Simulation summary

Formula & Symmetry & Case & measured & Method & Remark & Result \\
\hline
chalcopyrite ZnSiP2 & I-42d & - & smallest direct gap 2.96 eV (chalcopyrite, 298 K, at Gamma) & M06-SX & - & computed direct band gap 1.988 eV \\
antiperovskite Ca3SnO & - & under biaxial strain of +1.5% in the (111) plane & - & HSE06 & - & computed direct band gap 0.421 eV; strain energy 4.519 meV per atom; ⟨σ∥⟩ (tension positive) 2.084 GPa \\
elpasolite K2LiAlH6 & - & external pressure of 3 GPa & - & GW (G0W0@PBE) & - & computed direct band gap 5.374 eV \\
zincblende ZnS & F-43m & under biaxial strain of -3% in the (111) plane & unstrained ZnS (sphalerite, F-43m): band gap 3.54 eV (298 K) & LDA & - & computed direct band gap 1.919 eV \\
LaAlSeS & Pm & +1.6% biaxial strain in the (001) plane, other dimensions held & - & LDA & - & computed direct band gap 0.832 eV \\
luzonite-type InGa3P4 & P-43m & - & - & r2SCAN & - & computed direct band gap 1.602 eV \\
Ba2MgS2Br2 & I4/mmm & - & - & WC & - & computed direct band gap 2.749 eV \\
orthorhombic ScInZnSe3 & Cmcm & under biaxial strain of +1% in the (010) plane & - & r2SCAN & - & computed direct band gap 1.465 eV \\
monoclinic In3AlSb4 & Pm & - & - & RS-DDH & - & computed direct band gap 0.454 eV \\
rhombohedral InSbGeTe4 & R3m & under biaxial strain of +1% in the (0001) plane & - & HSE06 & - & computed direct band gap 0.936 eV \\
rhombohedral Ga3Al2PSb4 & R3m & - & - & TASK & doubtful: the gap is so narrow that the bands may be crossed or inverted & computed direct band gap 0.111 eV \\
tetragonal BeZnGe2N4 & I-4 & - & - & HSE06 & - & computed direct band gap 3.830 eV \\
rhombohedral SiO2 & R32 & external pressure of 20 GPa & SiO2 (P42/mnm) at ambient pressure: optical gap 8.75 eV (single crystal, 290 K, optical absorption threshold) & M11 & - & computed direct band gap 11.71 eV \\
RbTaO3 & Cmmm & - & - & MS2 & - & computed direct band gap 2.888 eV \\
monoclinic Li2Ba2ZrS5 & C2/m & under biaxial strain of +1% in the (001) plane & - & r²SCAN+D3(BJ) & - & computed direct band gap 1.585 eV \\
ZnCdAl2Br8 & P1 & - & - & DD-r²SCANH & - & computed direct band gap 5.038 eV \\
monoclinic Ca2SeS2 & C2/m & - & - & HSE06 & - & computed direct band gap 1.846 eV \\
monoclinic In4Al3P6Sb & Cm & - & - & evGW@r²SCAN & - & computed direct band gap 2.066 eV \\
VSbO5 & P4/nmm & - & - & HSE06+D3 & - & computed direct band gap 3.805 eV \\
trigonal HfSnSSe3 & P3m1 & external pressure of 1 GPa & - & HSE06+D3 & - & computed direct band gap 2.071 eV \\
monoclinic Zn2Cd2Se3Te & Pm & - & - & MVS & - & computed direct band gap 1.518 eV \\
trigonal Au2TiF6 & P-31m & - & - & r²SCANh & - & computed direct band gap 2.107 eV \\
hexagonal SrCaNI & P-6m2 & - & - & HSE06 & - & computed direct band gap 3.138 eV \\
rhombohedral InAl3As2Sb2 & R3m & under biaxial strain of +3% in the (0001) plane & - & DD-r²SCANH & - & computed direct band gap 1.073 eV \\
Al4S4TeSe & Cm & -1.5% biaxial strain in the (100) plane & - & HSEsol & - & computed direct band gap 1.845 eV \\
monoclinic Ga2BiSbSe4Te2 & Cm & lattice parameters set to In2BiSbSe4Te2 values & - & GW (G0W0@r²SCAN) & doubtful: the gap is so narrow that the bands may be crossed or inverted & computed direct band gap 0.253 eV \\
orthorhombic SrCaPb2O6 & Pmc21 & - & - & HISS & - & computed direct band gap 1.925 eV \\
half-Heusler YPdSb & - & under biaxial strain of -3.6% in the (001) plane, other dimensions fixed & - & r2SCAN & - & computed direct band gap 1.228 eV \\
trigonal Ti2CN4 & P-3m1 & - & - & QSGW & - & computed direct band gap 2.891 eV \\
tetragonal MgAg2SnS4 & I-42m & lattice parameters set to MgAg2SnSe4 values & - & HSE06 & - & computed direct band gap 1.505 eV \\
tetragonal MgCdSi2As4 & I-4 & uniaxially strained by +1.2% along [110] & - & HSE06 & - & computed direct band gap 1.829 eV \\
tetragonal Na2HgSe2 & I4/mmm & under biaxial strain of +0.8% in the (001) plane & - & MN15 & - & computed direct band gap 3.647 eV \\